* TaHfB2 (space group Amm2): r2SCAN+rVV10 volume per atom 11.9 Å^3/atom
* Hf9Mo4Si (space group P63/mmc): r²SCAN total magnetic moment per atom 0.00 μB per atom
* AgAlSeS (space group Cc): HSEsol computed smallest direct gap 2.61 eV, computed band-gap energy (incl. SOC) 2.59 eV, ρ 4.59 g cm⁻³, energy above the convex hull of competing phases 4 meV/atom
* TlKCO3 (space group C2/c): G₀W₀@r2SCAN computed E_g (G0W0) 5.70 eV
* Zn5Mn (space group Cmmm): r²SCAN formation energy of the most stable exchange antisite pair 0.45 eV
* Heusler AlTiCo2 (space group Fm-3m): r2SCAN, with the LDA for the positron positron bulk lifetime τ_b 107 ps
* Pd7Mo (space group I4/mmm): r²SCAN shear modulus 77 GPa, Young's modulus E 204 GPa
* FeMo4B3 (space group I4/mcm), (103) surface: r²SCAN γ_surf 3.35 J/m^2
* Zn2Li2TeO6 (space group C2/m): HSE06 computed band gap 4.06 eV
* HgAg2SiTe4 (space group I-42m), (101) surface: r2SCAN+rVV10 γ_surf 0.36 J/m^2
* Cu32MgCd15O64 (space group I-4): r2SCAN+U ρ 6.67 g cm⁻³, energy above the convex hull of competing phases 6 meV/atom
* Y9Sb5O5 (space group P4/n): r2SCAN+rVV10 ρ 5.82 g cm⁻³, energy above the convex hull of competing phases -17 meV/atom, cohesive energy 6.03 eV atom⁻¹, N(E_F) 0.23 per eV per atom
* Al4Zn (space group R-3m): r²SCAN total magnetic moment per atom 0.00 μB per atom
* Al3SeS3 (space group I-43m): r²SCAN volume per atom 18.2 Å^3/atom
* ordered Mg0.5Cd0.5Br2 (space group R-3m): a hybrid's calculation of manganese's light (HSE06 ΔSCF on r2SCAN+U's structure, scaled to measurement) photon energy of Mn(II) emission 2.014 eV
* MgV2Ru3 (space group P-3m1), (10-12) surface: r²SCAN γ_surf 2.57 J/m^2